DFT results

When monoclinic Co₇Cu (space group No. 12) is calculated with DFT-PBEsol, the cell parameter a is 7.770 Å, the cell parameter along the b axis is 3.497 Å, the unit-cell edge length c is 6.980 Å, the volumetric mass density is 9.322 g/cm^3, the mean nearest-neighbor separation is 2.437 Å and the lattice angle β of the conventional cell is 116.6 °.
When orthorhombic C₂Si₃ (space group No. 44) (at 5 GPa) is calculated with DFT-PBE, the cell parameter a is 2.815 Å, the cell parameter along the b axis is 2.845 Å, the unit-cell edge length c is 29.27 Å, the volumetric mass density is 3.069 g/cm^3, the mean nearest-neighbor separation is 1.956 Å and the shortest Si–X distance (X in the first shell) is 1.816 Å.
We ran DFT (r2SCAN) on orthorhombic GeSiSn (space group No. 25) (+1.5% uniaxial deformation along [001]) and found that its cell parameter a is 4.122 Å, its cell parameter along the b axis is 4.153 Å, its unit-cell edge length c is 18.02 Å, its volumetric mass density is 4.724 g/cm^3, its mean nearest-neighbor separation is 2.517 Å and its shortest Si–X distance (X in the first shell) is 2.429 Å.
When rhombohedral ordered Mg₀.₅Zn₀.₅Si₀.₅Ge₀.₅O₃ (space group No. 146) is calculated with DFT-PBE, the cell parameter a is 4.912 Å, the unit-cell edge length c is 13.90 Å, the volumetric mass density is 4.914 g/cm^3, the mean nearest-neighbor separation is 1.865 Å, the shortest Ge–X distance (X in the first shell) is 1.880 Å and the longest center-to-vertex distance in the Ge coordination polyhedron is 1.972 Å.
We ran DFT-PBEsol on monoclinic ordered Ge₂.₅Si₀.₅N₄ (space group No. 6) (-1% (100) biaxial strain) and found that its cell parameter a is 8.004 Å, its cell parameter along the b axis is 3.024 Å, its unit-cell edge length c is 7.908 Å, its volumetric mass density is 5.014 g/cm^3, its mean nearest-neighbor separation is 1.800 Å and its shortest N–X distance (X in the first shell) is 1.734 Å.
When monoclinic ordered Mg₀.₃₇₅Cd₀.₁₂₅Zn₀.₅O (space group No. 6) (-1.5% (001) biaxial strain) is calculated with DFT-PBE, the cell parameter a is 5.687 Å, the cell parameter along the b axis is 3.284 Å, the unit-cell edge length c is 10.82 Å, the volumetric mass density is 4.723 g/cm^3, the mean nearest-neighbor separation is 1.994 Å and the shortest Mg–X distance (X in the first shell) is 1.934 Å.
When nickeline (NiAs) (space group P63/mmc) (at 2.5 GPa) is calculated with DFT-PBEsol, the cell parameter a is 3.582 Å, the unit-cell edge length c is 4.921 Å, the volumetric mass density is 8.115 g/cm^3, the mean nearest-neighbor separation is 2.406 Å, the shortest Ni–X distance (X in the first shell) is 2.406 Å and the longest center-to-vertex distance in the Ni coordination polyhedron is 2.461 Å. Measurements on NiAs (niccolite, P63/mmc) at ambient pressure find a = 3.618, c = 5.034 Å (298 K, X-ray diffraction) and a density of 7.776 g/cm³ (X-ray density).
We ran DFT (r2SCAN) on rhombohedral ordered Hg₀.₅Zn₀.₅S₀.₅Te₀.₅ (space group No. 160) and found that its cell parameter a is 4.204 Å, its unit-cell edge length c is 21.29 Å, its volumetric mass density is 6.506 g/cm^3 and its mean nearest-neighbor separation is 2.541 Å.
When LaErPAs (space group R3m) (+1.5% uniaxial strain along [0001]) is calculated with DFT-PBE, the cell parameter a is 4.181 Å, the unit-cell edge length c is 20.82 Å, the volumetric mass density is 6.513 g/cm^3, the mean nearest-neighbor separation is 2.930 Å, the shortest P–X distance (X in the first shell) is 2.894 Å and the longest center-to-vertex distance in the P coordination polyhedron is 2.993 Å.
When tetragonal ordered Ba₀.₅Ca₀.₅TiO₃ (space group No. 123) is calculated with DFT-PBE, the cell parameter a is 3.954 Å, the unit-cell edge length c is 7.893 Å, the volumetric mass density is 4.968 g/cm^3, the mean nearest-neighbor separation is 2.119 Å, the shortest Ti–X distance (X in the first shell) is 1.909 Å and the longest center-to-vertex distance in the Ti coordination polyhedron is 2.038 Å.
When Ge3Si3N8 (space group Pm) is calculated with DFT-PBEsol, the cell parameter a is 7.821 Å, the cell parameter along the b axis is 2.994 Å, the unit-cell edge length c is 7.828 Å, the volumetric mass density is 4.315 g/cm^3, the mean nearest-neighbor separation is 1.763 Å and the lattice angle β of the conventional cell is 119.6 °.
We ran DFT-PBE on orthorhombic Co₂In₆LaNi (space group No. 59) and found that its cell parameter a is 4.452 Å, its cell parameter along the b axis is 7.544 Å and its unit-cell edge length c is 12.30 Å.
We ran DFT-PBEsol on alpha-cesium chloride (space group No. 221) (at 2 GPa) and found that its cell parameter a is 3.957 Å, its volumetric mass density is 4.513 g/cm^3, its mean nearest-neighbor separation is 3.426 Å, its shortest Cl–X distance (X in the first shell) is 3.426 Å, its longest center-to-vertex distance in the Cl coordination polyhedron is 3.426 Å and its volumetric change is -8.210 %. Experimentally, CsCl (CsCl structure, Pm-3m) at ambient pressure has a density of 3.99 g/cm³ (295 K). Experimentally, CsCl (CsCl type, Pm-3m) at ambient pressure has a = 4.118 Å.
We ran DFT (r2SCAN) on orthorhombic N₂TaW (space group No. 44) and found that its cell parameter a is 2.914 Å, its cell parameter along the b axis is 5.753 Å, its unit-cell edge length c is 5.020 Å, its volumetric mass density is 15.50 g/cm^3 and its mean nearest-neighbor separation is 2.198 Å.
We ran DFT-PBEsol on rhombohedral AuNPTl (space group No. 160) (at 3 GPa) and found that its cell parameter a is 3.551 Å, its unit-cell edge length c is 20.47 Å, its volumetric mass density is 9.942 g/cm^3 and its mean nearest-neighbor separation is 2.207 Å.
When orthorhombic ordered In₀.₂Ga₀.₂Al₀.₆As (space group No. 44) is calculated with DFT-PBEsol, the cell parameter a is 4.071 Å, the cell parameter along the b axis is 4.075 Å, the unit-cell edge length c is 28.77 Å, the volumetric mass density is 4.454 g/cm^3 and the mean nearest-neighbor separation is 2.478 Å.
When monoclinic ordered Hf₀.₄Zr₀.₂Ti₀.₄N (space group No. 8) (-1.2% (010) biaxial strain) is calculated with DFT-PBE, the cell parameter a is 9.826 Å, the cell parameter along the b axis is 4.480 Å, the unit-cell edge length c is 6.954 Å, the volumetric mass density is 9.406 g/cm^3, the mean nearest-neighbor separation is 2.163 Å and the shortest N–X distance (X in the first shell) is 2.134 Å.
We ran DFT (LDA) on hexagonal Co₄InTl (space group No. 187) (at 4 GPa) and found that its cell parameter a is 4.246 Å, its unit-cell edge length c is 4.995 Å, its volumetric mass density is 11.82 g/cm^3, its mean nearest-neighbor separation is 2.447 Å, its shortest Co–X distance (X in the first shell) is 2.440 Å and its longest center-to-vertex distance in the Co coordination polyhedron is 2.764 Å.
We ran PBE+U on orthorhombic Dy₂O₁₁Sr₂V₄ (space group No. 65) and found that its cell parameter a is 8.142 Å, its cell parameter along the b axis is 15.48 Å and its unit-cell edge length c is 3.767 Å.
When orthorhombic NiPtS₂ (space group No. 47) is calculated with DFT-PBEsol, the cell parameter a is 3.250 Å, the cell parameter along the b axis is 3.489 Å, the unit-cell edge length c is 5.901 Å, the volumetric mass density is 7.887 g/cm^3, the mean nearest-neighbor separation is 2.201 Å and the shortest Ni–X distance (X in the first shell) is 2.163 Å.
When tetragonal Al₈DyV₄ (space group No. 139) is calculated with DFT-PBE, the cell parameter a is 9.092 Å and the unit-cell edge length c is 5.228 Å.
We ran DFT-PBE on orthorhombic KOTeTi (space group No. 25) (-2% (010) biaxial strain) and found that its cell parameter a is 3.540 Å, its cell parameter along the b axis is 4.909 Å, its unit-cell edge length c is 6.201 Å, its volumetric mass density is 3.554 g/cm^3, its mean nearest-neighbor separation is 2.339 Å and its shortest Ti–X distance (X in the first shell) is 1.916 Å.
When HfZr3O8 (space group P-4m2) is calculated with DFT-PBE, the cell parameter a is 3.617 Å, the unit-cell edge length c is 10.56 Å, the volumetric mass density is 6.976 g/cm^3 and the mean nearest-neighbor separation is 2.075 Å.
We ran DFT-PBE on cubic MgReS₆Sr₂ (space group No. 225) (input cell with Fm-3m symmetry) and found that its cell parameter a is 9.630 Å, its volumetric mass density is 4.299 g/cm^3, its mean nearest-neighbor separation is 2.574 Å and its minimum nearest-neighbour distance for Re is 2.352 Å.
We ran DFT-PBE on monoclinic AuCuSn₂ (space group No. 12) (-1% uniaxial deformation along [001]) and found that its cell parameter a is 22.63 Å, its cell parameter along the b axis is 4.309 Å, its unit-cell edge length c is 5.290 Å, its volumetric mass density is 9.617 g/cm^3, its mean nearest-neighbor separation is 2.713 Å and its shortest Au–X distance (X in the first shell) is 2.645 Å.
We ran DFT (r2SCAN) on IrCu3Al8 (space group C222) (+1% biaxial strain in the (001) plane) and found that its cell parameter a is 4.909 Å, its cell parameter along the b axis is 8.551 Å, its unit-cell edge length c is 8.520 Å, its volumetric mass density is 5.560 g/cm^3, its mean nearest-neighbor separation is 2.532 Å and its shortest Ir–X distance (X in the first shell) is 2.455 Å.
When monoclinic N₃Nb₂V (space group No. 12) (+2% (001) biaxial strain) is calculated with DFT (r2SCAN), the cell parameter a is 12.26 Å, the cell parameter along the b axis is 2.977 Å, the unit-cell edge length c is 7.338 Å, the volumetric mass density is 7.516 g/cm^3, the mean nearest-neighbor separation is 2.126 Å and the shortest Nb–X distance (X in the first shell) is 2.086 Å.
When orthorhombic CoF₄Mn (space group No. 35) is calculated with DFT-PBE, the cell parameter a is 6.831 Å, the cell parameter along the b axis is 6.836 Å, the unit-cell edge length c is 3.275 Å, the volumetric mass density is 4.123 g/cm^3, the mean nearest-neighbor separation is 2.063 Å and the shortest Mn–X distance (X in the first shell) is 2.118 Å.
When trigonal ordered Ga₀.₇₅Al₀.₂₅As₀.₅Sb₀.₅ (space group No. 156) is calculated with DFT-PBE, the cell parameter a is 4.218 Å, the unit-cell edge length c is 13.91 Å, the volumetric mass density is 4.878 g/cm^3 and the mean nearest-neighbor separation is 2.546 Å.
When an atomically thin sheet of Se₄TaW is calculated with DFT-PBEsol, the cell parameter a is 3.353 Å, the cell parameter along the b axis is 5.813 Å, the mean nearest-neighbor separation is 2.541 Å, the thickness t measured between outermost atomic centres is 3.381 Å, the shortest W–X distance (X in the first shell) is 2.533 Å and the longest center-to-vertex distance in the W coordination polyhedron is 2.543 Å.
We ran DFT (r2SCAN) on tetragonal LuNi₂Si₂ (space group No. 139) (-3% (001) biaxial strain) and found that its cell parameter a is 3.773 Å, its unit-cell edge length c is 9.722 Å, its volumetric mass density is 8.363 g/cm^3, its mean nearest-neighbor separation is 2.393 Å, its shortest Si–X distance (X in the first shell) is 2.262 Å and its longest center-to-vertex distance in the Si coordination polyhedron is 2.365 Å.
We ran DFT-PBEsol on CuAu-I-type MnPt (+1% (110) biaxial strain) (remark: not the ground state) and found that its cell parameter a is 2.864 Å, its unit-cell edge length c is 3.556 Å, its volumetric mass density is 14.24 g/cm^3, its mean nearest-neighbor separation is 2.679 Å, its shortest Mn–X distance (X in the first shell) is 2.679 Å and its longest center-to-vertex distance in the Mn coordination polyhedron is 2.864 Å. In the lab, unstrained MnPt (P4/mmm) shows a = 2.726, c = 3.712 Å (diffraction).